At the MACE-MPA-0+D3(BJ) (machine-learned potential) level, baddeleyite-type TiO2 shows a volume of 9.7 Å³/atom. As measured, TiO2 (P21/c) has a volume of 8.68 Å³/atom (diffraction).

According to r²SCAN, rh-In2O3 has a volume of 12.8 Å³/atom. Measurements on it find a volume of 12.61 Å³/atom (diffraction).

According to r²SCAN, TiGe2O6 (C2) has a volume of 15.0 Å³/atom.

At the GGA-PBEsol level, Bi4SeS5 (P21/m) shows a volume of 24.8 Å³/atom.

According to GGA-PBEsol, wurtzite SnC (P63mc) has a volume of 15.9 Å³/atom.

According to GGA-PBEsol, In2Ga3As4Sb (Cm) has a volume of 26.0 Å³/atom.

According to GGA-PBEsol, ZrGe2Si3N8 (Pm) has a volume of 12.1 Å³/atom.

At the GGA-PBE level, Ba2ZrTaO6 (Fm-3m) shows a volume of 14.6 Å³/atom.

At the rigid-ion Morse (force field) level, Zr2GeSiO8 (Pm) shows a volume of 10.8 Å³/atom.

At the Stillinger-Weber (force field) level, Cd2TeSe (P-4m2) shows a volume of 30.7 Å³/atom.

At the MACE-MPA-0 (machine-learned potential) level, Zr3NbMo2N6 (Cm) shows a volume of 11.6 Å³/atom.

According to GGA-PBE, K2NiF4-type Ba2SnO4 has a volume of 17.3 Å³/atom. Measurements on it find a volume of 16.17 Å³/atom (diffraction).

At the GGA-PBEsol level, BeZn5 (R32) shows a volume of 13.1 Å³/atom.

According to GGA-PBE, ScGaN2 (P3m1) has a volume of 13.2 Å³/atom.

According to r²SCAN, V2ON (P4/mmm) has a volume of 8.8 Å³/atom.

At the PET-OMat-S (machine-learned potential) level, monoclinic KCrF3 shows a volume of 15.5 Å³/atom. In the lab, it shows a volume of 14.55 Å³/atom (diffraction).